crystal; symmetry; system; functional; remark; result; lab value
TaWCo3Cu; R3m, #160; -0.5% biaxial strain in the (0001) plane; DFT (LDA); -; volume 12 Å3/atom; -
Mn2STe; R-3m, #166; -; DFT (PBE); not the ground state; volume 19 Å3/atom; -
Ba3SrSi8; Cmmm, #65; +0.8% biaxial strain in the (001) plane; DFT (PBEsol); -; volume 24 Å3/atom; -
Ge5Si3; P3m1, #156; -; PET-OMAD-S (machine-learned potential); -; volume 22 Å3/atom; -
TaW3Ge2Si6; Cm, #8; -; WC; -; DOS near E_F (about ±0.4 eV) 0.244 states/eV per atom; -
TiVO4; I-4m2, #119; started as Pmn21; hybrid DFT (HSE06); -; max. atomic spin moment m_s 0.868 μB; -
InBSb2; R3m, #160; -; LAK; -; DOS near E_F (about ±0.2 eV) 0.164 states/eV per atom; -
BaSrTa2O6; P4/mmm; -; SevenNet-l3i5 (machine-learned potential); -; lowest ω_opt(Γ) (< 0 if imaginary) 60.79 cm⁻¹; -
6H-SiC; -; started as P63mc (form 2); PET-MAD-S 1.6 (machine-learned potential); -; volume 10 Å3/atom; volume 10.36 Å³/atom (6-layer polytype, diffraction)
Mo4Se4TeS3; Cm; -; PET-OMAD-S+D3(BJ) (machine-learned potential); -; "Hill shear modulus 44.82 GPa; aggregate Young's modulus Y (VRH) 111.3 GPa; ν_H 0.242"; -
ScBi2FeO6; R3, #146; +2.25% biaxial strain in the (0001) plane, other dimensions held; PBEsol+U; not the ground state; max. atomic spin moment m_s 4.237 μB; -
Ta2Nb2C3Si; R3m; -1.5% uniaxial strain along [0001]; DFT (r2SCAN); -; DOS near E_F (about ±0.2 eV) 0.524 states/eV per atom; -